First-principles data

| Crystal | Symmetry | System | lab value | Functional | Calculated energy band gap [eV] |
|---|---|---|---|---|---|
| Al2BP3 | Imm2 | - | - | HSE | 1.57 |
| LaAgOS (lanthanum silver oxysulfide) | Cmme | on the lattice of LaAuOS | - | HSE | 2.53 |
| InGaSSe | P3m1 | - | - | HSE06+D3(BJ) | 1.34 |
| CaPd3B | P4mm | +4.5% shear strain between [001] and [110] | - | HSE12s | 0.00 |
| PdWP2 | P63/mmc | on the lattice of NiWP2 | - | DFT-LDA | 0.00 |
| Ga3AsSb2 | P-3m1 | on the lattice of In3AsSb2 | - | GGA-PBEsol | 0.00 |
| alpha-molybdenum(IV) telluride | - | +2% biaxial strain in the (0001) plane, other dimensions held | unstrained MoTe2 (2H, P63/mmc): band gap 1.0 eV (bulk, indirect) | HSE | 1.03 |
| Cs2CoS2F | P-3m1 | +2.25% uniaxial strain along [0001], other dimensions held | - | DFT-LDA | 0.77 |
| BaS2 | I4/mcm | +1% biaxial strain in the (001) plane | BaS2 (C2/c): band gap 2.7 eV (film, 295 K, optical transmission) | HSE | 2.36 |
| Sc3TiIr4 | P4/mmm | - | - | WC | 0.00 |
| Ta2Ti3Ni | R-3m | - | - | HSE | 0.00 |
| TaW2MoSi8 | Cmmm | - | - | PBEsol+DMFT | 0.00 |
| NbRhCoZn | I-4m2 | at 20 GPa | - | GGA-PBEsol | 0.00 |
| K2NaH2F | Cm | +1.2% biaxial strain in the (001) plane | - | mBEEF | 3.97 |
| Cs2AgTaSe4 | Fddd | +2% uniaxial strain along [010], other dimensions held | - | HSE | 2.98 |
| Sn2ClF5 | I4mm | on the lattice of Pb2ClF5 | - | SCAN0 | 5.29 |
| TiRh2Ge2 | I4/mmm | +1% biaxial strain in the (001) plane | - | r2SCAN+rVV10 | 0.00 |
| ordered Si0.5Ge0.125Sn0.375 | Amm2 | - | - | r2SCAN+rVV10 | 0.00 |
| PdInNiSn2 | P3m1 | on the lattice of PdAuNiSn2 | - | optB86b-vdW | 0.00 |
| PbSi3Ge4 | R3m | - | - | HISS+SOC | 0.00 |
| ordered Ba0.75Ca0.25Se | Cmmm | - | - | DD-RSH-CAM+SOC | 3.16 |
| Ir2Rh3Al5 | P4/mmm | - | - | vdW-DF3-opt2 | 0.00 |
| AgInTe2 | I-42d | - | band gap 0.96 eV | MS-PBEl | 0.21 |
| HfPtNi2 | P4/mmm | on the lattice of HfPtPd2 | - | r²SCAN | 0.00 |